First-principles data

With PBE, we obtain for InGaPAs in Pmm2 a formation enthalpy of -0.3 eV per atom.
Calculations on SnSi5 in P3m1 with PBEsol yield a lowest zone-centre optic mode frequency (negative when imaginary) of 65.98 1/cm.
With PBE, we obtain for the manganese ruthenium palladium nitride Mn6RuPdN2 in P4/mmm (remark: doubtful) a formation enthalpy of -0.2 eV per atom.
Calculations on Fe4Co intermetallic in I4/mmm with PET-OMat-S (machine-learned potential) yield a V/N of 12 A^3/atom.
Calculations on ordered W0.75Mo0.25Si2 in P2/m with PBEsol yield a V/N of 13 A^3/atom.
With PBEsol, we obtain for ScAgS2 in R3m a V/N of 20 A^3/atom.
Calculations on C15 YFe2 in Fd-3m (-4.5% biaxial strain in the (111) plane) with RPBE yield a calculated bandgap energy of 0.0 eV.
Calculations on hcp Ta with LDA yield an electronic density of states near the Fermi level (within about 0.2 eV) of 1.302 states/eV per atom and an average Fermi velocity of 4.820 10⁵ m/s.
With LDA, we obtain for Pb2TiVO6 in P4/mmm a V/N of 11 A^3/atom.
Calculations on GeSiN2O in Cc (under uniaxial strain of -2% in the [010] direction) with PBEsol yield an electron effective mass of 0.43 m₀.
With r2SCAN, we obtain for the rubidium nickel lead oxide RbNiPbO4 in Pnma a calculated k-mesh bandgap (can be wider than the actual bandgap, values under 0.1 eV given as 0) of 0.38 eV.
Calculations on LiNiP3O9 in R3 with optB86b-vdW+U yield a magnetization M of 0.1 Bohr magnetons per atom.
With PBE+D3(BJ), we obtain for Hf2Sn2Se3S5 in Cm (shear strain of +3% between the [010] and [100] directions) a mean NN distance of 2.574 Å, a shortest center-to-vertex distance in the Se coordination polyhedron of 2.645 Å and a maximum first-shell Se–neighbour separation r_max of 2.741 Å.
With r²SCAN+rVV10, we obtain for CdSn5S6 in Pm (+1.5% biaxial strain in the (010) plane) a hole eff. mass (directional harmonic avg.) of 0.386 m₀, a strain energy per atom of 1.750 meV/atom and an average of the two in-plane principal stresses (tension taken as positive) of 0.760 GPa.
Calculations on CsSnCl2Br perovskite in P4/mmm ((001) plane strained biaxially by +3%) with SCAN yield a V/N of 38 A^3/atom.
Calculations on a sheet of GaN with PBE0@PBE yield a valence band maximum below the vacuum level of 6.6 eV.
With r²SCAN+rVV10, we obtain for MnVS2Se2 in P-6m2 (remark: not the ground state) a magnetization M of 0.6 Bohr magnetons per atom.
Calculations on the platinum cobalt nickel silicide Pt6CoNiSi8 in Cm (+3% equibiaxial strain in (001), other strain components zero) with PBE yield an electronic density of states near the Fermi level (within about 0.4 eV) of 0.314 states/eV per atom, a strain energy per atom of 30.14 meV/atom and an average of the two in-plane principal stresses (tension taken as positive) of 10.05 GPa.
Calculations on the manganese selenide MnSe in I-4m2 ((110) plane strained biaxially by +2%) with PBE yield a V/N of 25 A^3/atom. Experimentally, unstrained MnSe (P63mc) has a volume of 24.70 Å³/atom (diffraction).
With PBE, we obtain for AuScZn2 intermetallic in Fm-3m a formation enthalpy of -0.5 eV per atom.
With PBEsol, we obtain for the barium strontium titanium oxide Ba2SrTi3O9 in Pm a calculated direct gap Eg,dir of 2.320 eV.
With PBE, we obtain for the rubidium potassium lanthanum sulfide RbKLa2S4 in C2/m a V/N of 30 A^3/atom.
With PBE, we obtain for the tin carbide SnC in P6_3mc (initially P63mc, polymorph 2) a total energy with respect to the R3m structure of -1.02 meV/atom.
Calculations on the titanium molybdenum silicide Ti3MoSi8 in C222 ((001) plane strained biaxially by -1%) with PBEsol yield a unit-cell edge length a of 4.674 Å, a unit-cell edge length b of 8.077 Å, a lattice parameter c of 8.519 Å, a density of 4.794 g/cm^3, a mean NN distance of 2.508 Å and a shortest center-to-vertex distance in the Si coordination polyhedron of 2.495 Å.